DFT results

## 2H delafossite GaCuO$_{2}$, +2% biaxial strain in the (0001) plane
HSEsol results
theoretical smallest direct gap: 3.639 eV
observed: GaCuO2 (Pna21): optical gap 1.47 eV (at an unstated temperature, by diffuse reflectance, on a powder)

## orthorhombic ordered SnZr$_{0.5}$Ti$_{0.5}$O$_{3}$ (#25), -3% uniaxial strain along [010]
PBEsol results
average volume per atom: 13.5 Å³ per atom